Simulation summary

| Formula | Space group | System | Functional | Result | experiment |
|---|---|---|---|---|---|
| tetragonal AuCsBr3 perovskite | I4/mmm | compare: elements | LDA | LDA-calculated energy gap 0.07 eV | optical gap = 1.6 eV (distorted perovskite, optical reflectivity) |
| CdSiN2 | Pna21 | - | r2SCAN | magnetic moment 0.0 μ_B/atom | - |
| UO<sub>2</sub>Cl<sub>2</sub> (uranyl chloride) | Imma, no. 74 | - | r²SCAN+U | crystal density 3.17 g/cm³; E<sub>hull</sub> (compound itself excluded from the hull) 53 meV per atom | UO2Cl2 (Pnma): density = 5.43 g/cm³ |
| RaV2H6 | Fd-3m | - | a test of r²SCAN's magnetic order (no splitting calculated) | average altermagnetic spin splitting (HSE06) 0.000 eV | - |
| CsCrS<sub>2</sub>O<sub>8</sub> | C2/m, no. 12 | - | r²SCAN+U | volume 15 Å^3/atom | - |
| LiNaTe | P-62m, no. 189 | - | r2SCAN | high-frequency dielectric constant ε<sub>∞</sub> (r2SCAN) 4.89 | - |
| AlNaTe<sub>2</sub> | I4/mcm, no. 140 | - | HSEsol | calculated minimum direct band gap 2.03 eV; crystal density 4.51 g/cm³ | - |
| LaRh3Ge2 | Cccm | no spin | r2SCAN | volume 17 Å^3/atom | - |
| YTl<sub>5</sub>S<sub>4</sub> | P2/m, no. 10 | - | r²SCAN+rVV10 | E<sub>hull</sub> (compound itself excluded from the hull) 41 meV per atom | - |
| zirconium nickel tin half-Heusler | - | - | r2SCAN | crystal density 7.81 g/cm³; E<sub>coh</sub> 5.29 eV/atom | density = 7.81 g/cm³ (MgAgAs type, X-ray density, X-ray powder diffraction) |
| KIOF<sub>4</sub> | Cm, no. 8 | - | G0W0 with spin-orbit coupling | calculated band-gap energy 8.7 eV | - |
| Ba(OH)<sub>2</sub>·H<sub>2</sub>O | Cm, no. 8 | - | r²SCAN+rVV10 | volume 11 Å^3/atom | - |
| RhK<sub>2</sub>N<sub>2</sub> | P-3m1, no. 164 | - | r2SCAN | volume 23 Å^3/atom | - |
| CsZr2Se4 | P2/m | - | r²SCAN+rVV10 | calculated band-gap energy 0.0 eV | - |
| TiCr<sub>2</sub>Li<sub>3</sub>O<sub>6</sub> | C2/m, no. 12 | - | r²SCAN+U | ΔE<sub>f</sub> -2.5 eV/atom | - |
| dolomite (calcium magnesium carbonate) | - | - | PBE0 | calculated band-gap energy 8.0 eV | - |
| FeTaO<sub>4</sub> (iron(III) tantalate) | P2/c, no. 13 | - | r²SCAN+U | largest atomic magnetic moment 4.02 μB; μ_0M_s 0.00 T; energy advantage of parallel spin alignment over the best alternative arrangement -16.2 meV per magnetic atom | FeTaO4 (P42/mnm): ordered moment = 2.96 μB (for Fe, 77 K) |
| ReCu<sub>3</sub>La<sub>4</sub>O<sub>12</sub> | Pmmn, no. 59 | - | r2SCAN | volume 15 Å^3/atom | - |
| MnNiI<sub>2</sub> | P-4m2, no. 115 | - | r²SCAN+rVV10 | ΔE<sub>f</sub> -0.2 eV/atom | - |
| VFe<sub>2</sub>O<sub>4</sub>F<sub>2</sub> | P4<sub>2</sub>/mnm, no. 136 | - | r²SCAN+U | magnetic moment 0.0 μ_B/atom | - |
| Li<sub>2</sub>SiTeO<sub>6</sub> | C2, no. 5 | - | HSE06 | bulk modulus calculated with the HSE06 hybrid functional 108 GPa; HSE06 shear modulus G 48 GPa; Young's modulus calculated with HSE06 126 GPa | - |
| AlCaSi | I4<sub>1</sub>md, no. 109 | - | r2SCAN | calculated band-gap energy 0.0 eV | AlCaSi (P-6m2): band gap = 0 eV (a metal, no gap) |
| HgBaO<sub>2</sub> | P6<sub>3</sub>/mmc, no. 194 | - | the Bethe-Salpeter equation (on r²SCAN's bands) | S<sub>1</sub> exciton binding energy (BSE) 1.136 eV; splitting between the lowest singlet and the lowest bright exciton 822 meV; total oscillator strength of the first bright excitonic transition 0.28 per nm³; first bright exciton's oscillator strength in its most strongly absorbed polarisation 0.8 per nm³; singlet–triplet energy gap ΔE<sub>ST</sub> 402.3 meV | - |
| Pr4Co2O9 | P2 | - | r²SCAN+U | crystal density 7.26 g/cm³; E<sub>hull</sub> (compound itself excluded from the hull) 75 meV per atom | - |